Computed values

We ran r²SCAN on a (11-20)-oriented surface of trigonal LaMnSbO6 in P312 (d_slab = 5.1 Å) and found that its highest spin moment of any atom is 2.409 Bohr magnetons.
We ran mBJ on Ga substituting for Ge in Ge2SiN4 in I41/amd (1 in 8) and found that its highest spin moment of any atom is 0.124 Bohr magnetons.
When NiTa2O6 in P42/mnm is calculated with PBEsol+SOC, the highest spin moment of any atom is 1.542 Bohr magnetons and the max. abs. orbital moment on a single atom is 0.150 Bohr magnetons. Experimentally, NiTa2O6 (P42/mnm) has an ordered moment of 1.6 μB (for Ni, 1.5 K, neutron powder diffraction).
When TlCoCl3 in P63/mmc is calculated with r²SCAN, the highest spin moment of any atom is 2.616 Bohr magnetons.
When orthorhombic Mg2MnSe3 in Imm2 is calculated with r²SCAN (remark: not the ground state), the highest spin moment of any atom is 4.424 Bohr magnetons.
When FeSeO4 in Pmn21 is calculated with BEEF-vdW (remark: not the ground state), the highest spin moment of any atom is 3.628 Bohr magnetons.
We ran PBEsol on a (100)-oriented surface of tetragonal BaTiNiAs2 in I-4m2 (d_slab = 8.0 Å) and found that its highest spin moment of any atom is 0.412 Bohr magnetons.
We ran r2SCAN+D3(BJ) on a Se_I center (1-fold site) in triclinic tellurium(IV) iodide in P-1 (1 out of 24) and found that its highest spin moment of any atom is 0.217 Bohr magnetons.
We ran r2SCAN+rVV10 on trigonal Ba3Ti2MnO9 in P-3m1 and found that its highest spin moment of any atom is 2.626 Bohr magnetons.
We ran HISS on the (11-20) surface of MgSnCoF6 in P312 (8.0 Å film) and found that its highest spin moment of any atom is 2.736 Bohr magnetons.
We ran TASK on a Pb_Na center (next to 3 As, 1 Li and 2 Na) in monoclinic Cs2Na3LiAs2 in Pm (1 out of 12) and found that its highest spin moment of any atom is 0.183 Bohr magnetons.
We ran r2SCAN+rVV10 on monoclinic Tl2ReCl2Br4 in C2/m (remark: not the ground state) and found that its highest spin moment of any atom is 2.019 Bohr magnetons.
We ran r²SCAN on orthorhombic Sr4FeSbO8 in Cmmm (remark: not the ground state) and found that its highest spin moment of any atom is 4.032 Bohr magnetons.
We ran HSE06 on a (11-20)-oriented surface of trigonal BaNbRhO6 in P312 (d_slab = 10.5 Å) and found that its highest spin moment of any atom is 0.689 Bohr magnetons.
When tetragonal cadmium iron oxide in I41/amd is calculated with LDA, the highest spin moment of any atom is 3.957 Bohr magnetons.
When tetragonal Tl2MnCl2Br4 in I4/mmm is calculated with r2SCAN+rVV10, the highest spin moment of any atom is 3.097 Bohr magnetons.
When a N_O center (site 4 of 6) in monoclinic VO3 in C2/m (1 out of 24) is calculated with rVV10, the highest spin moment of any atom is 0.575 Bohr magnetons.
We ran LDA on a (100)-oriented surface of monoclinic Zn2Cr3O8 in C2/m (d_slab = 9.5 Å) and found that its highest spin moment of any atom is 2.148 Bohr magnetons.
When Li3SbNi2O6 in C2/m is calculated with r2SCAN+SOC, the highest spin moment of any atom is 1.638 Bohr magnetons and the max. abs. orbital moment on a single atom is 0.078 Bohr magnetons. Experimentally, it has an ordered moment of 1.62 μB (for Ni, at a low temperature, by neutron diffraction, on a powder).
We ran PBEsol+U on monoclinic Cu2Ge3O8 in C2/m (remark: not the ground state) and found that its highest spin moment of any atom is 0.687 Bohr magnetons.
When a (100)-oriented surface of tetragonal Rb2NiBr5 in I4mm (d_slab = 14.9 Å) is calculated with HISS, the highest spin moment of any atom is 1.295 Bohr magnetons.
When a neutral v_Sb center in orthorhombic Rb4Au2SbBi in Amm2 (32-atom supercell) is calculated with r²SCAN, the highest spin moment of any atom is 0.044 Bohr magnetons.
When a neutral Ti_Zr center in trigonal Zr2TiVS8 in P-3m1 (36-atom supercell) is calculated with r2SCANh (remark: doubtful: the cells may differ in a second way, such as a distortion that only some of them made, so their differences needn't come from the stated change), the highest spin moment of any atom is 1.436 Bohr magnetons.
We ran r²SCAN on CsVP2S7 in C2 and found that its highest spin moment of any atom is 1.856 Bohr magnetons.
We ran HSE06 on tetragonal NbMoWCrN2 in P4mm and found that its highest spin moment of any atom is 2.526 Bohr magnetons.
When a (001)-oriented surface of tetragonal Cr2TeO6 in P42/mnm (d_slab = 9.1 Å) is calculated with r²SCAN, the highest spin moment of any atom is 2.549 Bohr magnetons.
We ran vdW-DF-C09 on orthorhombic Cu2MnGeSe4 in Pmn21 and found that its highest spin moment of any atom is 4.488 Bohr magnetons.
When Re substituting for Sc in YScO3 in Pnma (1 in 8) is calculated with HSE06 (remark: doubtful: two programs disagree under PBEsol), the highest spin moment of any atom is 1.222 Bohr magnetons.
When orthorhombic Cs2RuF2I3Br in Fmm2 is calculated with HSE06, the highest spin moment of any atom is 1.735 Bohr magnetons.
When a sheet of CoFCl in P21/m (1 layer) is calculated with HSE06, the highest spin moment of any atom is 2.688 Bohr magnetons.
When tetragonal ZrMoO4 in I41/amd is calculated with r²SCAN, the highest spin moment of any atom is 1.445 Bohr magnetons.
When RbEuAsS3 in P21/c is calculated with TASK, the highest spin moment of any atom is 6.583 Bohr magnetons.